{"formula": "K2CuIn3Se6", "sg": "C2/c", "xc": "B3LYP", "computed least direct gap [eV]": 1.95}
{"formula": "monoclinic MnCoNiLi3O6", "sg": "C2, No. 5", "xc": "PBE+U", "computed least direct gap [eV]": 1.93}
{"formula": "orthorhombic ThBa3Se7", "sg": "Imm2, No. 44", "case": "on the r2SCAN+rVV10 structure", "xc": "G0W0 from r2SCAN, plus r2SCAN's shift by spin-orbit coupling", "computed least direct gap [eV]": 2.27}
{"formula": "ceria (cerium(IV) oxide)", "sg": "Fm-3m, No. 225", "xc": "optB86b-vdW", "computed least direct gap [eV]": 1.96, "experimental value": "smallest direct gap = 3.27 eV (cubic fluorite, powder, UV-vis absorption)"}
{"formula": "rock salt silver monochloride", "sg": "Fm-3m, No. 225", "case": "on the r2SCAN structure", "xc": "hybrid DFT (HSE06)", "computed least direct gap [eV]": 4.53, "experimental value": "smallest direct gap = 5.1 eV (roughly, at an unstated temperature, from the absorption edge)"}
{"formula": "monoclinic SnGa4Se7", "sg": "Pc, No. 7", "xc": "HSEsol", "computed least direct gap [eV]": 2.68, "experimental value": "band gap = 2.55 eV"}
{"formula": "tetragonal Bi2O2Se (bismuth oxyselenide)", "sg": "I4/mmm, No. 139", "xc": "PBE0", "computed least direct gap [eV]": 2.82}
{"formula": "orthorhombic Sn2SrSe4", "sg": "Fdd2, No. 43", "case": "on the r2SCAN+rVV10 structure", "xc": "r2SCAN0", "remark": "it relaxed far from the starting structure", "computed least direct gap [eV]": 2.70}
{"formula": "marcasite-type ruthenium diphosphide", "sg": "Pnnm, No. 58", "case": "on the r2SCAN structure", "xc": "HSE06 with spin-orbit coupling", "computed least direct gap [eV]": 1.76}
{"formula": "hexagonal Mo3Zn2O8", "sg": "P63mc, No. 186", "xc": "HSE06+D3", "computed least direct gap [eV]": 3.00, "experimental value": "smallest direct gap = 1.9 eV (single crystal, photoelectrochemical photocurrent spectrum)"}
{"formula": "chalcopyrite silver gallium ditelluride", "xc": "r2SCAN-L", "computed least direct gap [eV]": 0.59, "experimental value": "band gap = 1.32 eV (chalcopyrite, 300 K)"}
{"formula": "rutile-type cobalt difluoride", "xc": "HSEsol", "computed least direct gap [eV]": 4.76}
{"formula": "rock salt strontium monoxide", "xc": "PBE+D3", "computed least direct gap [eV]": 3.40, "experimental value": "smallest direct gap = 5.79 eV (NaCl type, single crystal, 2 K, direct gap at X point)"}
{"formula": "double perovskite lanthanum magnesium titanate", "xc": "HSEsol", "computed least direct gap [eV]": 5.01}
{"formula": "monoclinic SnBaS2", "sg": "P21/c, No. 14", "xc": "SCAN", "computed least direct gap [eV]": 2.02, "experimental value": "band gap = 2.4 eV (monoclinic)"}
{"formula": "monoclinic B4C (tetraboron carbide)", "sg": "Cm, No. 8", "case": "on the r2SCAN structure", "xc": "G0W0 from r2SCAN", "computed least direct gap [eV]": 4.41, "experimental value": "B4C (rhombohedral, R-3m): band gap = 2.1 eV (298 K, listed as direct)"}
{"formula": "demicheleite-(Cl) (bismuth thiochloride)", "case": "on the r2SCAN+rVV10 structure", "xc": "r2SCAN0", "computed least direct gap [eV]": 3.53, "experimental value": "band gap = 1.9 eV (powder)"}
{"formula": "orthorhombic zinc monoantimonide", "xc": "PBE0", "computed least direct gap [eV]": 1.46}
{"formula": "CsBi3Se5", "sg": "Pnma", "case": "on the r2SCAN+rVV10 structure", "xc": "hybrid DFT (HSE06)", "computed least direct gap [eV]": 1.62}
{"formula": "M'-type yttrium orthotantalate", "xc": "vdW-DF2", "computed least direct gap [eV]": 4.30, "experimental value": "YTaO4 (C2/c): band gap = 5.0 eV (transmittance)"}
{"formula": "Ca5(BO3)3F", "sg": "Cm", "xc": "r2SCAN0", "computed least direct gap [eV]": 7.12}
{"formula": "orthorhombic CsB3O5 (caesium triborate)", "sg": "P212121, No. 19", "case": "on the r2SCAN structure", "xc": "G0W0 from r2SCAN", "computed least direct gap [eV]": 8.89, "experimental value": "optical gap = 7.42 eV (absorption edge)"}
{"formula": "hashemite (barium chromate(VI))", "xc": "HSE06+D3", "computed least direct gap [eV]": 4.58, "experimental value": "band gap = 2.6 eV"}
{"formula": "trigonal CaI2 (calcium diiodide)", "sg": "P-3m1, No. 164", "case": "on the r2SCAN+rVV10 structure", "xc": "G0W0 from r2SCAN", "computed least direct gap [eV]": 6.78}